Formula  Symmetry  System  Theory  Result  experiment
(001) tetragonal NiPt8 surface  I4/mmm  5.8 Å film  PET-OMat-S (machine-learned potential)  surface energy σ 1.95 J/m2  -
monoclinic Al2Ga4N3P3  P2  neutral nitrogen vacancy (next to 2 Al and 2 Ga), 24-atom cell, from the pure elements  PBEsol  formation energy E_f 2.41 eV  -
(100) tetragonal NbScSi surface  P4/nmm  3.8 Å film  MVS  density of electronic states g(E) within roughly 0.2 eV on either side of the Fermi level 1.063 states/eV per atom  -
orthorhombic Ag2GeS3  Cmc21  tin-on-germanium substitution, 1 in 6  r2SCAN  calculated maximum bandgap in the neighbourhood of the Fermi energy 0.857 eV; calculated electronic gap between occupied and empty levels 0.857 eV  Ag2GeS3 (Cmc21): optical gap = 2.04 eV (extrapolated as for an indirect gap, at an unstated temperature, by diffuse reflectance, on a polycrystalline sample)